First-principles data

Q: What does PBE give for neutral W_{Re} in tetragonal WReO6 (space group P4/mmm) (supercell of 32 atoms)?
A: The mean density of states in a window of roughly ±0.4 eV centred on E_F is 0.136 states/eV per atom.

Q: What does SevenNet-0 (machine-learned potential) give for a tetragonal CuAl3(110) slab (space group P4/mmm) (7.9 Å thick film)?
A: The surface energy γ is 0.7 J/m².

Task: estimate the r2SCAN result for an ultrathin sheet of β-tellurium dioxide (space group Pbca) (1L nanosheet).
Answer: CBM depth below vacuum 3.3 eV

Task: estimate the r2SCAN result for an ultrathin sheet of monoclinic WMoO6 (space group Pm) (2L).
Answer: computed VBM–CBM gap 1.0 eV

Q: What does PBE give for neutral V_{W} in orthorhombic IrWO5 (space group Amm2) (supercell size: 28 atoms, reference: pure elements) (remark: doubtful)?
A: The E_form is 8.5 eV.

Task: estimate the PBEsol result for the (100) surface of Pt2InAs (space group Pmn21) (7.4 Å film).
Answer: mean density of states in a window of roughly ±0.2 eV centred on E_F 0.380 states/eV per atom

Task: estimate the PBE result for neutral V_{Ca} in tetragonal CaCo2P2 (space group I4/mmm) (supercell of 25 atoms).
Answer: average outward displacement of the defect's nearest neighbors -0.006 Å and displacement d_max of the most displaced host atom 0.024 Å

Q: What does r2SCAN give for a tetragonal In2WO6(001) slab (space group P42/mnm) (9.6 Å thick film)?
A: The surface energy γ is 1.4 J/m².

Q: What does SevenNet-l3i5 (machine-learned potential) give for tetragonal B2SbAs (space group P-4m2)?
A: The mixing enthalpy with respect to F-43m BAs and F-43m BSb is 34.84 meV per atom.

Q: What does PBE give for a tetragonal SiGeC2(110) slab (space group P4/mmm) (4.2 Å thick film)?
A: The workfunction is 4.6 eV.

Task: estimate the PBEsol result for a cubic TiAg3(111) slab (space group Pm-3m) (7.1 Å thick film).
Answer: total magnetic moment per atom 0.5 μ_B/atom

Task: estimate the HSE03 result for P_{O} in rhombohedral NiO (nickel(II) oxide) (space group R-3m) (1 in every 14 substituted) (remark: doubtful).
Answer: computed widest band gap in the vicinity of the Fermi level 1.879 eV, net μ_spin per cell 0.000 μ_B and largest on-site spin moment 1.643 μ_B
Experimentally, undoped NiO (R-3m) has a band gap of 4.0 eV (powder, O K-edge x-ray emission and absorption).

Q: What does PBE give for the (010) surface of Mg2HgZnO4 (space group Amm2) (12.0 Å film)?
A: The surface energy γ is 0.7 J/m².

Task: estimate the LDA result for W-site vanadium in trigonal WSnS2Se2 (space group P3m1) (1 in every 4 substituted).
Answer: mean density of states in a window of roughly ±0.4 eV centred on E_F 0.286 states/eV per atom

Task: estimate the PBE result for a cubic CaMgGe(110) slab (space group F-43m) (14.4 Å thick film).
Answer: ionization potential 3.7 eV

Task: estimate the r2SCAN+D3(BJ) result for an ultrathin sheet of tetradymite-type Sb2SeTe2 (space group R-3m) (2L).
Answer: CBM depth below vacuum 4.2 eV